Calculations on Na₅EuNbAs₄ (space group Cc) with PBE+U yield a largest spin moment on one atom of 6.740 μB.

With optB88-vdW, we obtain for B2 CdY a volume of 26.3 Å³/atom. In experiments on it, the volume is 25.72 Å³/atom (diffraction).

Calculations on CSi₃ (space group P3m1) (under biaxial strain of -0.5% in the (0001) plane) with r²SCAN yield a lattice constant a of 3.398 Å, a lattice constant c of 11.71 Å, a density of 2.730 g/cm³, a mean distance to the nearest neighbour of 2.021 Å, a shortest distance from Si to its first shell of neighbours of 1.905 Å and a longest distance from Si to its first shell of neighbours of 2.348 Å.

Calculations on ZrSe₂ (space group Fm3̄m) with PBE+D3(BJ) yield a volume of 23.1 Å³/atom.

Calculations on Cu2O (space group Pn-3m) with HSEsol yield a calculated smallest direct gap of 2.097 eV. In the lab, it shows a band gap of 2.17 eV (0 K).

With PET-MAD-S 1.6 (machine-learned potential), we obtain for Zn₂SnGeO₆ (space group C2/m) ([001] axis strained uniaxially by -2%) an energy relative to the unstrained cell of 3.848 meV/atom and a uniaxial stress, positive in tension of -5.520 GPa.

With r²SCAN, we obtain for Li₂MnTiF₈ (space group I4̄) a calculated gap between filled and empty bands at the mesh's k-points, which can be wider than the band gap (0 if under 0.1 eV) of 1.74 eV.

Calculations on Cu3AsSe4 (space group I-42m) (+2% biaxial strain in the (001) plane) with revTPSS yield a calculated band gap of 0.00 eV. When unstrained Cu3AsSe4 (I-42m) is measured, the band gap is 0.88 eV (298 K).

With PBE, we obtain for TaRu₂Al (space group P4/mmm) a density of states within about 0.2 eV of the Fermi level of 0.234 states/eV per atom and a mean Fermi velocity of 4.618 10⁵ m/s.

Calculations on a two-dimensional crystal of GaSe with PET-OMat-S (machine-learned potential) yield a mean in-plane Young's modulus of the sheet of 63.53 N/m.

Calculations on Pt₇NiGe₂Si₆ (space group Pm) with r²SCAN+rVV10 yield a density of states within about 0.4 eV of the Fermi level of 0.245 states/eV per atom.

With PBE, we obtain for Rb4IrAuC4 (space group P-3m1) a volume of 27.7 Å³/atom.